Computed values

When BaGaSb3 (Cc) is calculated with r²SCAN+rVV10, the band centre from the valence band top (filled shells, Sb 5s) is -8.68 eV, the electrons per atom (filled shells, Sb 5p) is 3.6 and the band centre from the valence band top (filled shells, Sb 5p) is -2.15 eV.
In the lab, Ge (Fd-3m) shows a volume of 22.64 Å³/atom (298 K, diffraction). We ran DFT-r2SCAN on hexagonal-diamond Ge (P63/mmc) and found that its volume is 23 Å³/atom.
We ran r²SCAN+rVV10 on beta-Sb2Te3 (C2/m) and found that its nearest neighbours (Sb–Te) is 2.97 Å.
When cubic B3H12La (Fm-3c) is calculated with DFT-r2SCAN, the electrons per atom (filled shells, H 1s) is 0.9 and the band centre from the valence band top (filled shells, H 1s) is -1.93 eV.
We ran DFT-r2SCAN on orthorhombic AgErSe2 (P212121) and found that its elastic constant (C44) is 29.5 GPa, its elastic constant (C55) is 29.4 GPa and its elastic constant (C66) is 23.4 GPa.
When orthorhombic Cs2Se5 (P212121) is calculated with r²SCAN+rVV10 shifted to the HSE06 gap, the calculated onset above band gap is 0.06 eV, the onset of direct absorption at 10 per μm is 2.15 eV, the direct absorption at 589 nm is 9.4 per μm and the efficiency of an ideal solar cell 0.5 μm thick by direct absorption is 26.4 %.
When orthorhombic O9Ra2SrTi3 (Cmm2) is calculated with DFT-HSE06, the calculated band gap is 3.4 eV.
When tetragonal FeGeNb (P4/nmm) is calculated with DFT-r2SCAN, the field gradient Vzz (Ge) is -0.46 ×10²¹ V/m², the field gradient's asymmetry (Ge) is 0.00, the quadrupole coupling size (Ge) is 2.16 MHz and the highest NQR line (Ge) is 0.359 MHz.
When cubic BaNi4Sb12 (Im-3) is calculated with DFT-r2SCAN, the colour CIELAB (L*) is 81, the colour CIELAB (a*) is -1, the colour CIELAB (b*) is 1 and the colour CIELAB (C*) is 1.
We ran r²SCAN+rVV10 on the 119Sn Mössbauer spectrum of triclinic Br8CeLi2Sn (P-1) and found that its isomer shift against CaSnO3 or SnO2 (Sn) is 4.04 mm/s, its quadrupole splitting (Sn) is 0.62 mm/s, its field gradient Vzz (Sn) is -6.83 ×10²¹ V/m² and its field gradient's asymmetry (Sn) is 0.80.
When rhombohedral La4N3S (R-3m) is calculated with DFT-r2SCAN, the mean Bader basin volume (La) is 20.8 Å³, the mean Bader basin volume (N) is 17.3 Å³ and the mean Bader basin volume (S) is 27.0 Å³.
We ran DFT-r2SCAN on ZrAu4 (I4/m) and found that its formation energy is -0.5 eV/atom.
When Rb2NpO2F4 (C2/m) is calculated with DFT-r2SCAN, the calculated least direct gap is 1.69 eV and the calculated band gap with spin-orbit coupling is 1.33 eV.
We ran DFT-r2SCAN on trigonal C2Sc3Se2Zr (P3m1) and found that its interband ε2 (0.5 eV) is 3.9, its interband ε2 (0.75 eV) is 3.8, its interband ε2 (1 eV) is 0.01, its interband ε2 (1.25 eV) is 0.57, its interband ε2 (1.5 eV) is 5.6 and its interband ε2 (2 eV) is 12.
When cubic Cu3MnNaSe4 (P-43m) is calculated with DFT-r2SCAN, the magnetisation is 0.18 T and the spin polarisation at Fermi level is 100 %.
We ran DFT-r2SCAN on hexagonal AuGe2In3Y3 (P-62m) and found that its resistivity times mean free path along worst axis is 24.2 ×10⁻¹⁶ Ω m².